DFT (PBEsol) run on epsilon-Cu₃Sn(100) surface in Pmmn, #59, 6.4 Å slab finished: work function = 4.66 eV
MACE-MPA-0 (machine-learned potential) run on Li2BaMgAs2O8 in P-3 finished: energy of formation = -2.20 eV/atom
r2SCAN meta-GGA run on Ba₂CLi₂S(11-20) surface in P-6m2, #187, 8.3 Å slab finished: mean distance to the nearest neighbour = 2.404 Å, distance between the film's outermost nuclei = 9.188 Å, shortest distance between two atoms = 1.928 Å
DFT (PBE) run on chalcopyrite GaLiTe₂ in I-42d, #122 finished: energy of formation = -0.63 eV/atom
r2SCAN meta-GGA run on CdSnTe₃ in R3m, #160 finished: density of states within about 0.4 eV of the Fermi level = 0.542 states/eV per atom
SevenNet-l3i5 (machine-learned potential) run on S₄SiSn₂ in P2₁/c, #14 (remark: doubtful: it includes the strain energy of another functional's geometry) finished: energy of formation = -0.54 eV/atom
HSE06@PBE run on GeSe₂Sn(110) surface in Cmc2₁, #36, 12.5 Å slab finished: electron affinity = 3.45 eV
DFT (PBEsol) run on Al₅As₃P₂ in R3m, #160, neutral P vacancy defect (site 2 of 2), supercell of 40 atoms (remark: doubtful: the moment doesn't fit the electron count, so bands are partly filled on this k-mesh) finished: net spin moment of the cell = 0.778 μB, largest spin moment on one atom = 0.048 μB
DFT (PBEsol) run on CN₅Zr₆ in P2/m, #10, P substituting for N (site 3 of 3), sublattice concentration 1/10 finished: density of states within about 0.4 eV of the Fermi level = 0.310 states/eV per atom
PET-MAD-S 1.6 (machine-learned potential) run on CGe₂Si₂Sn in Imm2, #44 finished: energy of formation = 0.34 eV/atom
MS2 run on Pb₂SSe(11-20) surface in R-3m, #166, 4.3 Å slab finished: calculated band gap = 1.80 eV; vs experiment: bulk PbS0.5Se0.5 (alloy, Fm-3m): band gap 0.33 eV (300 K)
DFT (PBEsol) run on Ga2AlPAs2 in P3m1, (11-20) surface, 4.0 Å film finished: ionization energy = 5.48 eV
DFT (PBE) run on WMoO6 in Pm, sheet, 2 layers (remark: doubtful) finished: electron affinity = 8.20 eV
DFT (PBE) run on STeZn₂(11-20) surface in P3m1, #156, 4.0 Å slab (remark: doubtful: it includes the strain energy of another functional's geometry) finished: surface energy = 0.20 J/m2
r2SCAN meta-GGA run on HfO₄Ti(001) surface in C2/m, #12, 19.6 Å slab finished: mean distance to the nearest neighbour = 1.900 Å, distance between the film's outermost nuclei = 17.75 Å, shortest distance between two atoms = 1.791 Å
vdW-DF run on N₃Sc₂Y in P-3m1, #164 finished: density of states within about 0.4 eV of the Fermi level = 0.032 states/eV per atom
DFT (PBEsol) run on Al₄GaP₂Sb₃ in Cm, #8, Te substituting for P (site 1 of 2), sublattice concentration 1/6 (remark: doubtful) finished: net spin moment of the cell = 0.107 μB, largest spin moment on one atom = 0.004 μB
B3LYP run on AlGaP2 in P-4m2, neutral Al-on-Ga antisite (site 1 of 2), 24-atom cell finished: calculated gap between filled and empty levels = 2.888 eV
HSE06 hybrid DFT run on Al₂AsP(11-20) surface in R3m, #160, 7.9 Å slab finished: electron affinity = 4.11 eV
PBE+D3(BJ) run on Se₄SnTi in P2/m, #10, two-dimensional structure, layer count 2 finished: mean distance to the nearest neighbour = 2.592 Å, height between the outermost atoms = 9.192 Å, mean spacing of the layers = 6.005 Å
r2SCAN meta-GGA run on Mn3IrN in R-3m (remark: not the ground state) finished: density of states within about 0.4 eV of the Fermi level = 0.681 states/eV per atom, spin polarisation near the Fermi level = 7.94 %, largest spin moment on one atom = 3.338 μB
Tersoff (force field) run on SC16 AsGa finished: volume = 20.9 Å³/atom; vs experiment: AsGa (F-43m): volume 22.59 Å³/atom (diffraction)
DFT (PBEsol) run on matlockite (ClFPb) in P4/nmm, #129, (100) face, 6.1 Å slab finished: ionization energy = 6.23 eV
HSE03 run on Ge10SiCP12, sheet finished: ionization energy = 6.04 eV